Formula & Symmetry & Functional & Remark & Result & experimental value \\
\hline
PbGe & F-43m & GGA-PBE & without LO-TO splitting & top zone-centre optical mode 176 cm⁻¹ & - \\
Ni2AuSn & Fm-3m & GGA-PBE & - & ΔHf -0.04 eV/atom & - \\
BaAs2 & P6/mmm & PET-MAD-S 1.6 (machine-learned potential) & - & volume per atom 28.6 Å3/atom & BaAs2 (Pc): volume = 28.99 Å³/atom (diffraction) \\
LiPt & Pm-3m & MACE-MPA-0 (machine-learned potential) & - & polycrystalline longitudinal sound velocity 3.609 km/s; transverse elastic wave velocity in the polycrystal 1.929 km/s; Debye temperature from elastic constants 273.9 K & - \\
Li4AgF5 & I4/mmm & GGA-PBEsol & - & ΔHf -2.41 eV/atom & - \\
NiCu5Al2 & R-3m & BLYP & - & ΔHf -0.18 eV/atom & - \\
Mn2HgPb & P4/mmm & r²SCAN & not the ground state & density of states within about 0.2 eV of the Fermi energy 0.542 states/eV per atom; average electron speed at the Fermi level 6.044 10⁵ m/s; spin polarisation in the vicinity of the Fermi level -44.53 %; largest on-site spin moment 4.172 μB & - \\
fcc Ir & Fm-3m & GGA-PBEsol & - & elastic modulus C44 282.4 GPa; Poisson's ratio from the Hill-averaged bulk and shear moduli 0.243; polycrystalline longitudinal sound velocity 5.614 km/s; transverse elastic wave velocity in the polycrystal 3.271 km/s & C44 = 270 GPa (0 K), Poisson's ratio = 0.26, longitudinal speed of sound = 5.38 km/s (298 K), transverse speed of sound = 3.29 km/s (polycrystal) \\